DFT-PBE run on V₃Ga₃N₈ (P-6, No. 174) finished: ΔE_f = -0.44 eV per atom
MACE-MPA-0 (machine-learned potential) run on Nb₂Pb₄O₉ (P-3m1, No. 164) finished: ΔE_f = -1.91 eV per atom
DFT-PBE run on InCuAgPd₃ (P3m1, No. 156) finished: ΔE_f = -0.28 eV per atom
DFT-r2SCAN run on AlBiO₃ (P6₃/mmc, No. 194) finished: ΔE_f = -2.11 eV per atom
DFT-r2SCAN run on Sc₂O₃ (P-3m1, No. 164) finished: ΔE_f = -3.75 eV per atom; vs lab value: Sc2O3 (Mn2O3 type, Ia-3): formation enthalpy -1908.6 kJ/mol (298 K)
SevenNet-0 (machine-learned potential) run on erniggliite (Tl₂As₂SnS₆) finished: ΔE_f = -0.31 eV per atom
PET-OMAD-S (machine-learned potential) run on K₂Ge₂Cl₃Br₃ (P-4m2, No. 115) finished: ΔE_f = -1.22 eV per atom
DFT (LDA) run on AlGa₂N₃ (P3m1, No. 156), P3m1 configuration, 17% heteroatomic pairs finished: ΔE_f = -1.08 eV per atom
SevenNet-l3i5 (machine-learned potential) run on MoHfSe₂Te₂, free-standing 2D crystal finished: ΔE_f = -0.65 eV per atom
revPBE+D3(BJ) run on ZnCd₃Se₄ (Cm, No. 8) (remark: doubtful: it includes the strain energy of another functional's geometry) finished: ΔE_f = -0.50 eV per atom
DFT-PBE run on Nb₂MgO₆ (P4₂/mnm, No. 136) finished: ΔE_f = -2.71 eV per atom; vs lab value: Nb2MgO6 (Pbcn): formation enthalpy -2576 kJ/mol (powder, DSC heat of reaction of MgO with Nb2O5)
PET-OMat-S (machine-learned potential) run on Ba₁₀As₅ClBr₄ (R-3m, No. 166) finished: ΔE_f = -1.68 eV per atom
DFT-r2SCAN run on ZnMgO₂ (P3m1, No. 156) (remark: doubtful: it includes the strain energy of another functional's geometry) finished: ΔE_f = -2.29 eV per atom
PET-OMat-S (machine-learned potential) run on CdHfBi2 (R-3m) finished: ΔE_f = 0.02 eV per atom
PET-MAD-S 1.6 (machine-learned potential) run on Ga₂In₂Sb₃As (Pmm2, No. 25) finished: ΔE_f = -0.25 eV per atom
DFT (LDA) run on NbTiN₂ (P4/mmm, No. 123) finished: ΔE_f = -1.71 eV per atom
DFT-PBEsol run on ZrHfS₄ (Pc, No. 7) (remark: doubtful: it includes the strain energy of another functional's geometry) finished: ΔE_f = -1.63 eV per atom
PET-OMat-S (machine-learned potential) run on PbMgS2 (I4/mcm) finished: ΔE_f = -0.83 eV per atom
MACE-MPA-0 (machine-learned potential) run on Be3MgO4 (Pm) finished: ΔE_f = -2.74 eV per atom
MACE-MPA-0 (machine-learned potential) run on Hf₂YLiO₆ (P4/mmm, No. 123) finished: ΔE_f = -3.26 eV per atom
DFT-PBEsol run on NbHf₃O₈ (Cmmm, No. 65) (remark: doubtful: it includes the strain energy of another functional's geometry) finished: ΔE_f = -3.31 eV per atom
DFT-r2SCAN run on TiCuLa₂S₆ (Fm-3m, No. 225) finished: ΔE_f = -1.54 eV per atom
DFT (LDA) run on ScBiSe2Te (R3m) finished: ΔE_f = -0.90 eV per atom
DFT-PBE run on AlGaLi₂Ge₂ (R3m, No. 160) finished: ΔE_f = -0.28 eV per atom
PBE+U run on V₆NaK₂O₁₃ (C2/m, No. 12) finished: ΔE_f = -2.39 eV per atom
DFT-PBE run on SnCdZn₂O₄ (P4mm, No. 99) finished: ΔE_f = -0.98 eV per atom
DFT-PBE run on β-V₂N (P-31m, No. 162) finished: ΔE_f = -1.14 eV per atom; vs lab value: formation enthalpy -264.5 kJ/mol (298 K)
SevenNet-l3i5 (machine-learned potential) run on BiCrSrBaSe₆ (F-43m, No. 216) finished: ΔE_f = -0.83 eV per atom
DFT-PBEsol run on half-Heusler FeTaSb finished: ΔE_f = -0.36 eV per atom
DFT-r2SCAN run on In₆Au₄K (P-6m2, No. 187) finished: ΔE_f = -0.34 eV per atom
DFT-PBE run on NbAs2 (Pa-3) finished: ΔE_f = 0.16 eV per atom
PET-OMAD-S (machine-learned potential) run on CaBaPI (Pmm2, No. 25) finished: ΔE_f = -1.15 eV per atom